First-principles data

tetragonal Y2SeO6 (space group I-42m), biaxially strained by -1% in the (110) plane
functional: TPSSh
theoretical smallest direct gap: 5.037 eV

tetragonal ZnYAsO (space group P4/nmm)
functional: r2SCAN
remark: doubtful
effective mass of electrons: 0.27 m_0

cubic ordered Hf0.5Zr0.5W2 (space group F-43m)
functional: HSE06
theoretical band gap: 0.0 eV

tetragonal ZnNiC4N4 (space group P4_2/mcm), at 9 GPa
functional: HSE06
volume per atom: 14 Å3/atom

triclinic Cu2AgCo9 (space group P-1), biaxially strained by -1.5% in the (001) plane, cell otherwise fixed
functional: HSE06
electronic DOS in a window of about ±0.4 eV centered on the Fermi energy: 0.294 states/eV per atom
spin polarization P close to the Fermi level: -28.44 %
maximum spin magnetic moment on a single atom: 2.196 μ_B
strain energy per atom: 5.299 meV atom⁻¹
half-trace of the in-plane stress tensor (compression negative): -4.663 GPa

tetragonal Ga4Cu2Sc (space group I4/mmm), at 8 GPa
functional: PBEsol
lattice parameter a: 6.467 Å
c-axis lattice parameter: 4.716 Å
ρ: 7.594 g cm⁻³
⟨dNN⟩: 2.518 Å
⟨d⟩ from the Cu site to its 10 NNs: 2.564 Å

La3Au2Pb4 (space group C2/m)
functional: LDA
electronic DOS in a window of about ±0.2 eV centered on the Fermi energy: 0.481 states/eV per atom

tetragonal BiIn2AuSe2 (space group I-4m2)
functional: LDA
volume per atom: 30 Å3/atom

β-HfBaP2O8
functional: PBEsol
remark: doubtful
harmonic mean of the directional hole effective masses: 2.019 m_0

trigonal Rh2YMgSi2 (space group P-3m1)
functional: MACE-MPA-0 (machine-learned potential)
formation energy: -0.9 eV atom⁻¹

In2BiSe (space group R-3m)
functional: r2SCAN
K0: 51 GPa

pyrite-type lead dioxide
functional: LDA
volume per atom: 13 Å3/atom
measured: PbO2 (P42/mnm): volume 13.88 Å³/atom (diffraction)

tetragonal AlTlAgLiS4 (space group I-4)
functional: PBEsol
effective mass of electrons: 0.26 m_0

Zr3SSe2Te3 (space group P3m1)
functional: r2SCAN+rVV10
volume per atom: 28 Å3/atom

tetragonal Ni2KS2 (space group I4/mmm)
functional: PBEsol+DMFT
maximum PM-phase persistent d-shell moment: 0.251 μ_B
maximum short-time (τ = 0) d-shell moment: 1.066 μ_B
quasiparticle mass renormalisation: 1.632

tetragonal MgBaO2 (space group P4/nmm)
functional: PBEsol+SOC
effective mass of electrons: 0.51 m_0

trigonal ordered ZrS0.2Se1.8 (space group P3m1)
functional: HSE06+D3(BJ)
theoretical band gap: 1.0 eV

tetragonal Nb6W (space group I4/mmm)
functional: PET-OMat-S (machine-learned potential)
lowest optical phonon frequency at Γ (imaginary shown as negative): 34.40 cm-1

tetragonal InCuAu2 (space group I-4m2)
functional: HISS
remark: doubtful: it includes the strain energy of another functional's geometry
E − E(Pmmn): -5.68 meV atom⁻¹

monoclinic ZnCd2S3 (space group Cc)
functional: PBEsol
polycrystalline shear modulus in the Voigt-Reuss-Hill approximation: 21.88 GPa
E_Hill: 59.16 GPa
Poisson's ratio (Voigt–Reuss–Hill average): 0.352
longitudinal sound velocity vl (polycrystalline): 4.517 km s⁻¹
aggregate shear-wave velocity VS: 2.159 km s⁻¹

double perovskite RuLuBa2O6
functional: WC
magnetic moment per atom: 0.3 Bohr magnetons per atom

monoclinic LiH3O2 (space group C2/m), biaxially strained by +0.75% in the (001) plane
functional: r2SCAN+D4
effective mass of electrons: 0.56 m_0

monoclinic InSbF6 (space group C2/m)
functional: PET-MAD-S 1.6 (machine-learned potential)
remark: without LO-TO splitting
ω_max(Γ): 549 cm-1

monoclinic chromium sulfide bromide (CrSBr) (space group C2/m)
functional: HLE17
magnetic moment per atom: 1.0 Bohr magnetons per atom
measured: CrSBr (orthorhombic layered van der Waals, Pmmn): saturation moment per atom 0.9167 μB (single crystal, in a saturating field, magnetization)

monoclinic C7H8Cl2O4 (space group C2), at 2 GPa
functional: HSE06+D3
volume per atom: 10 Å3/atom
measured: C7H8Cl2O4 (C2) at ambient pressure: volume 11.42 Å³/atom (100 K, diffraction)

cubic TaNiSr2O6 (space group Fm-3m)
functional: PBEsol
electronic DOS in a window of about ±0.2 eV centered on the Fermi energy: 0.149 states/eV per atom
spin polarization P close to the Fermi level: 98.90 %
polycrystalline shear modulus in the Voigt-Reuss-Hill approximation: 80.18 GPa
E_Hill: 208.8 GPa
C11: 261.9 GPa
C12: 132.7 GPa

cubic Pd12Cr (space group Im-3)
functional: PBEsol+SOC
remark: not the ground state
magnetic moment per atom: 0.1 Bohr magnetons per atom

orthorhombic ordered AlP0.625As0.375 (space group Amm2)
functional: LDA
remark: doubtful: it includes the strain energy of another functional's geometry
formation energy: -0.5 eV atom⁻¹

CaNi2O4 (space group P2/c)
functional: PBE+U
magnetic moment per atom: 0.3 Bohr magnetons per atom

tetragonal Cu2PtMn (space group I4/mmm), parallel spin alignment
functional: AM05
electronic DOS in a window of about ±0.4 eV centered on the Fermi energy: 0.423 states/eV per atom
spin polarization P close to the Fermi level: -6.57 %
maximum spin magnetic moment on a single atom: 3.560 μ_B

tetragonal Ni6TaAs (space group P4/mmm)
functional: HSE06
electronic DOS in a window of about ±0.2 eV centered on the Fermi energy: 0.460 states/eV per atom

trigonal ordered Mg2Zn0.5Hg0.5As2 (space group P3m1), uniaxial strain ∥ [0001]: -3%
functional: LDA
photon energy at which the absorption coefficient reaches 10 μm⁻¹: 1.356 eV
reflectivity at 589 nm: 44.48 %
real part of the complex refractive index at 589 nm: 4.566
optical constant k at λ = 589 nm: 1.383
real part of the complex refractive index at 193 nm: 0.908
optical constant k at λ = 193 nm: 2.467